DFT results

1. AgNbO3 in Cmcm: DFT-PBEsol a 7.738 Å, b 7.819 Å, cell length c 7.839 Å, crystal density 6.968 g/cm³, mean nearest-neighbour distance 2.075 Å, min. NN distance for Ag 2.350 Å; vs experiment: AgNbO3 (phase not stated): density 6.8 g/cm³ (theoretical (X-ray) density)
2. HfN2OSi in #9: DFT-PBE (remark: doubtful) hole conductivity effective mass (directional harmonic mean) 1.862 m0
3. Na2WO4 in Fd-3m: DFT-PBE hole conductivity effective mass (directional harmonic mean) 4.469 m0
4. CuO4Zn3 in #12, -1.5% (001) biaxial strain: DFT-PBE density of electronic states g(E) within roughly 0.2 eV on either side of the Fermi level 0.084 states/eV per atom, spin polarization near the Fermi level 0.25 %, largest atomic spin magnetic moment 0.554 μ_B
5. tetragonal O2Zr, uniaxial strain ε = -1.5% along [110]: DFT-PBEsol (remark: without LO-TO splitting) highest-frequency Γ mode without LO–TO splitting 650 cm⁻¹; vs experiment: unstrained O2Zr (tetragonal, P42/nmc): highest zone-centre phonon 648 cm⁻¹ (powder, Raman spectroscopy)
6. AlGaInSb3 in #44, +2% (100) biaxial strain: DFT-PBEsol a 4.378 Å, b 4.525 Å, cell length c 19.16 Å, crystal density 5.048 g/cm³, mean nearest-neighbour distance 2.713 Å, distance from aluminum to the closest atom in its first coordination shell 2.696 Å
7. GaTe, nanosheet, same cell size and shape as GaSe: revTPSS CBM effective mass 0.27 m0
8. ordered W0.25Mo0.75Se0.75Te1.25 in #156, [1-100]–[0001] shear strain: +1.12%: rev-vdW-DF2 strain energy per atom 0.173 meV per atom, τ_shear 0.212 GPa
9. Ba2NbS6Ti in #164, uniaxial strain ε = -2.4% along [1-100]: DFT-PBE (remark: doubtful) density of electronic states g(E) within roughly 0.2 eV on either side of the Fermi level 0.110 states/eV per atom
10. W5Mo2 in Fmmm, +3.6% uniaxial strain along [010], other dimensions held: DFT (r2SCAN) density of electronic states g(E) within roughly 0.2 eV on either side of the Fermi level 0.476 states/eV per atom, σ_uniaxial (tensile > 0) 16.24 GPa
11. BrHg in #139, same cell size and shape as HgI: hybrid DFT (HSE06) calculated smallest direct gap 3.506 eV
12. ordered Sn1.5Ge0.5SiN4 in #6, +2% (001) biaxial strain: DFT-PBEsol strain energy per atom 6.002 meV per atom, direction-averaged in-plane stress σ_ip (positive for tension) 3.667 GPa